Calculated properties

With r2SCAN meta-GGA, we obtain for Mo3PdSe8 (R-3) a net magnetic moment μ of 0.34 Bohr magnetons per atom. With r2SCAN meta-GGA, we obtain for the (001) surface plane of GdP5 (P2_1/m) (15.5 Å thin film) (remark: doubtful: the cells may differ in a second way, such as a distortion that only some of them made, so their differences needn't come from the stated change) a net magnetic moment μ of 1.17 Bohr magnetons per atom. Calculations on HfZr2CN2 (I4/mmm) with HSE06 hybrid DFT yield a DOS within ~0.4 eV of EF of 0.208 states/eV per atom. Calculations on a neutral cadmium monovacancy (VCd) (site 6 of 6) in Cd3HgS4 (P1) (supercell of 32 atoms) with r2SCAN meta-GGA yield an average outward displacement of the defect's nearest neighbors of -0.087 angstrom and a maximum host-atom displacement Δr_max of 0.165 angstrom. Calculations on YNi4Al (Cmmm) with DFT (PBEsol) yield a DOS within ~0.4 eV of EF of 0.666 states/eV per atom. With HSE06 hybrid DFT, we obtain for the (11-20) surface plane of RuRh2Pd (R-3m) (8.0 Å thin film) a DOS within ~0.2 eV of EF of 0.807 states/eV per atom. With DFT (PBEsol), we obtain for a thin film exposing the (11-20) face of TiCoAl2 (about 8 Å thick, orientation given in the ordered crystal's axes, with copper in place of the outermost aluminum) an average distance from each atom to its closest neighbor of 2.455 angstrom, a thickness t measured between outermost atomic centres of 7.073 angstrom and a separation between a replacement atom and the closest atom in the rest of the thin film of 2.497 angstrom. With OFR2, we obtain for CrRu5Si4 (P4/mmm) (remark: not the ground state; doubtful) a spin polarisation near the Fermi level of 50.37 %. With HSE06+D3(BJ), we obtain for Hg substituting for Ga (site 3 of 6) in Ga6TeSe2S3 (P3m1) (1 in 18) a calculated occupied-unoccupied gap of 0.000 eV. With GFN1-xTB (tight binding), we obtain for PtS (platinous sulfide) (P4_2/m) a mean atomic volume of 17.8 Å³/atom. As measured, PtS (P42/mmc) has a volume of 18.36 Å³/atom (diffraction). With r2SCAN meta-GGA, we obtain for MoCo3Si2Ge2 (P1) a calculated density of 7.880 g cm⁻³, an average distance from each atom to its closest neighbor of 2.336 angstrom, a lattice parameter a of 4.618 angstrom, a cell length b of 4.641 angstrom, a lattice parameter c of 4.665 angstrom and an average bond length from Si to its 13 closest atoms of 2.658 angstrom. With HSE06 hybrid DFT, we obtain for the (110) surface plane of Hf2Nb2CN3 (P2/m) (10.7 Å thin film) (remark: doubtful: it includes the strain energy of another functional's geometry) a surface energy σ of 2.10 J m-2. Calculations on the (11-20) surface plane of MgV4GaC2 (P-6m2) (4.4 Å thin film) with r2SCAN meta-GGA yield an average distance from each atom to its closest neighbor of 2.128 angstrom, a height difference between the highest and lowest nuclei in the film of 3.223 angstrom and a shortest interatomic distance d_min of 1.892 angstrom. Calculations on ZrAuZn2 (F-43m) with HSE06 hybrid DFT yield a DOS within ~0.2 eV of EF of 0.302 states/eV per atom and a mean carrier speed at the Fermi energy of 7.658 10⁵ m/s. Calculations on the (100) surface of RbKPtTe2 (Imm2) (10.0 Å film) with DFT (PBEsol) (remark: doubtful) yield a work function Φ of 3.50 eV. Calculations on a cadmium dopant on an indium site (CdIn) (site 2 of 4) in AuInSn (Cm) (substitution level 1/12) with TM (remark: doubtful: it includes the strain energy of another functional's geometry) yield a ΔE_sub of 0.08 eV. With HSE06 hybrid DFT, we obtain for the (100) surface plane of SrTiN2 (P4/nmm) (5.8 Å thin film) a calculated electronic band gap of 2.41 eV. Experimentally, bulk SrTiN2 (P4/nmm) has a band gap of 1.63 eV (polycrystal, optical absorption edge). Calculations on In12Se3S (R-3m) with PET-OMat-S (machine-learned potential) yield an alloy formation enthalpy from the R-3m parent compounds In3Se and In3S of 3.157 meV per atom. With HSE06 hybrid DFT, we obtain for ScPb2 (P2_1/m) a DOS within ~0.4 eV of EF of 0.509 states/eV per atom. Calculations on a molybdenum dopant on a tungsten site (MoW) in HfW4O12 (I4/mmm) (substitution level 1/16) with DFT (PBEsol) yield a DOS within ~0.4 eV of EF of 0.284 states/eV per atom. With DD-RSH-CAM, we obtain for a gold dopant on a zinc site (AuZn) in zinc-blende ZnS (Au doping level: 3.7%) a total magnetic moment per cell of 1 Bohr magnetons and a maximum site-projected spin moment of 0.272 Bohr magnetons. With r2SCAN meta-GGA, we obtain for CoPt4Ni (P4/mmm) a DOS within ~0.2 eV of EF of 0.818 states/eV per atom, a spin polarisation near the Fermi level of -57.09 %, an isotropic shear modulus μ (Hill approximation) of 99.26 GPa, an E_VRH of 262.0 GPa, a C11 of 431.1 GPa and a C12 of 129.1 GPa. With r2SCAN+SOC, we obtain for a neutral Cu-on-La antisite in LaCu2GaSn (P4/nmm) (30-atom cell, from the pure elements) (remark: doubtful: it includes the strain energy of another functional's geometry) a formation energy of 4.19 eV. With HSE06 hybrid DFT, we obtain for the (11-20) surface plane of La2AsBi (R-3m) (8.9 Å thin film) (remark: doubtful: it includes the strain energy of another functional's geometry) a surface energy σ of 0.97 J m-2.